B1 magnesia by SCAN -> theoretical energy band gap 5.64 eV [measured: band gap 7.8 eV]
hcp yttrium in P6_3/mmc, hexagonal, -1.5% (11-20) biaxial strain by DFT (PBEsol) -> volume per atom 30.7 Å^3/atom [measured: unstrained Y (P63/mmc): volume 33.01 Å³/atom (diffraction)]
B4PAsSb2 in I-42m, tetragonal by DFT (PBEsol) -> elastic stiffness constant C13 70.02 GPa, elastic stiffness constant C33 244.3 GPa, elastic stiffness constant C44 124.3 GPa, polycrystalline Poisson's ratio ν (Hill average) 0.170, empirical Vickers hardness estimate 16.10 GPa, longitudinal sound velocity v_l (polycrystalline) 7.046 km/s
zinc-blende boron phosphide in F-43m, cubic, external pressure of 8 GPa by GW (G0W0 from PBE) -> theoretical minimum direct band gap 4.338 eV [measured: BP (F-43m): smallest direct gap 4.25 eV (film, photo- and electroreflectance)]
zinc-blende aluminum arsenide, uniaxial strain ∥ [110]: -3.6% by HSE06 hybrid DFT -> theoretical minimum direct band gap 2.683 eV [measured: unstrained AlAs (F-43m): smallest direct gap 3.0 eV (298 K)]
wurtzite SiGe in P63mc, -0.8% biaxial strain in the (0001) plane by LDA+SOC (remark: doubtful: the gap is so narrow that the bands may be inverted) -> average electron effective mass 0.25 m₀
Ni2Si in I4/mmm by r2SCAN meta-GGA -> DOS within ~0.2 eV of E_F 0.439 states/eV per atom, average v_F 6.066 10⁵ m/s
ordered Zn0.5Hg0.5Se in P3m1, trigonal by DFT (PBE) -> bulk modulus B 48 GPa
fcc niobium dihydride, uniaxial strain ∥ [001]: -1.2% by DFT (PBEsol) -> DOS within ~0.2 eV of E_F 0.321 states/eV per atom, average v_F 5.553 10⁵ m/s, orientationally averaged unscreened plasma frequency 6.066 eV, intraband plasma frequency ω_p (E ∥ ab) 6.120 eV, c-axis Drude plasma frequency 5.955 eV, direction-averaged ρλ 7.997 10⁻¹⁶ Ω m²
B2 nickel monoaluminide in Pm-3m, cubic by DFT (PBEsol) -> DOS within ~0.2 eV of E_F 0.417 states/eV per atom, average v_F 7.299 10⁵ m/s, Hill shear modulus 77.96 GPa, Hill Young's modulus E_H 203.5 GPa, elastic stiffness constant C11 222.5 GPa, elastic stiffness constant C12 149.7 GPa [measured: shear modulus 71.5 GPa (polycrystal, 295 K), Young's modulus 188 GPa (polycrystal, 298 K), C11 204.6 GPa (single crystal), C12 137 GPa]
MoTiC2 in R-3m, rhombohedral, using the MoVC2 cell parameters by WC -> DOS within ~0.2 eV of E_F 0.318 states/eV per atom, average v_F 5.555 10⁵ m/s
epsilon-tantalum mononitride in P-62m, hexagonal, external pressure of 9 GPa by DFT (PBEsol) -> unit-cell parameter a 5.133 Å, c-axis length 2.873 Å, crystallographic density D_x 14.82 g cm⁻³, average nearest-neighbor distance 2.061 Å, distance from nitrogen to the closest atom in its first coordination shell 2.024 Å, d_max from N to its first coordination shell 2.134 Å [measured: TaN (hexagonal, P-62m) at ambient pressure: density 14.36 g/cm³ (theoretical (X-ray) density); TaN (ε, hexagonal, P-62m) at ambient pressure: a = 5.191, c = 2.906 Å]
rubidium azide (RbN3) in P4/mmm, tetragonal, external pressure of 8 GPa by PET-MAD-S 1.6+D3(BJ) (machine-learned potential) -> volume per atom 15.3 Å^3/atom
AuCuIn in F-43m, cubic by MS2 -> DOS within ~0.2 eV of E_F 0.399 states/eV per atom, average v_F 10.97 10⁵ m/s
B2NP in P-4m2, -0.5% uniaxial strain along [001] by GFN1-xTB (tight binding) -> theoretical energy band gap 2.82 eV
Al3Ag in P4/mmm, tetragonal by DFT (PBEsol) -> ρ(300 K) 4.4 μΩ·cm